Q: What does DFT-HSE06 give for Fe2VS4 [#8]?
A: The calculated energy band gap is 1.01 eV.

Q: What does DFT-r2SCAN give for Na3Sc3CrSe8 [#166]?
A: The calculated energy band gap is 0.00 eV.

Q: What does DFT-HSE06 give for Pm5SmN6 [#12] (remark: 4f levels left out)?
A: The calculated energy band gap is 0.62 eV.

Q: What does DFT-HSE06 give for CaY4S4 [#12]?
A: The calculated energy band gap is 0.00 eV.

Q: What does DFT-HSE06 give for CaBeB2O5 [#14]?
A: The calculated energy band gap is 7.61 eV.

Q: What does DFT-HSE06 give for Co2P3O10 [#2]?
A: The calculated energy band gap is 1.40 eV.

Task: estimate the DFT-HSE06 result for TlIn2F7 [Cmmm].
Answer: calculated energy band gap 5.12 eV

Q: What does DFT-HSE06 give for YScUO6 [#163]?
A: The calculated energy band gap is 3.91 eV.

Task: estimate the DFT-HSE06 result for RbH2Cl [#59].
Answer: calculated energy band gap 6.84 eV

Task: estimate the DFT-HSE06 result for CsLiCu2I4 [I222].
Answer: calculated energy band gap 3.84 eV

Q: What does r2SCAN+rVV10 give for Cs2Au2SnS4 [Fddd]?
A: The calculated energy band gap is 2.33 eV.

Task: estimate the DFT-HSE06 result for Rb2BeSe2 [#72].
Answer: calculated energy band gap 3.48 eV

Task: estimate the DFT-r2SCAN result for GdHoO2Se [#156] (remark: 4f levels left out).
Answer: calculated energy band gap 2.52 eV

Task: estimate the DFT-HSE06 result for Na4PrPu3S8 [#166] (remark: 4f levels left out).
Answer: calculated energy band gap 2.31 eV

Q: What does DFT-HSE06 give for SrMnO3 [#186]?
A: The calculated energy band gap is 3.90 eV.
Experiment gives SrMnO3 (4H hexagonal perovskite, P63/mmc) a band gap of 2.5 eV (film, UV-Vis transmission).

Task: estimate the DFT-r2SCAN result for Ni3Pd13 [#38].
Answer: calculated energy band gap 0.00 eV

Task: estimate the DFT-r2SCAN result for Li3CrPu3S8 [#166].
Answer: calculated energy band gap 0.00 eV

Task: estimate the DFT-HSE06 result for IrAs3 [#204].
Answer: calculated energy band gap 0.76 eV

Task: estimate the DFT-HSE06 result for NaUBr6 [#15].
Answer: calculated energy band gap 2.98 eV

Q: What does DFT-r2SCAN give for CsNdP4O12 [#14] (remark: 4f levels left out)?
A: The calculated energy band gap is 6.40 eV.

Task: estimate the DFT-HSE06 result for K2NaSbSe4 [#121].
Answer: calculated energy band gap 2.28 eV

Q: What does DFT-HSE06 give for Ba3Bi2ZnO9 [#164]?
A: The calculated energy band gap is 0.00 eV.

Task: estimate the DFT-HSE06 result for C20H20N4 [#2].
Answer: calculated energy band gap 3.86 eV

Task: estimate the DFT-HSE06 result for Rb2NaInSb2 [Ibam].
Answer: calculated energy band gap 1.33 eV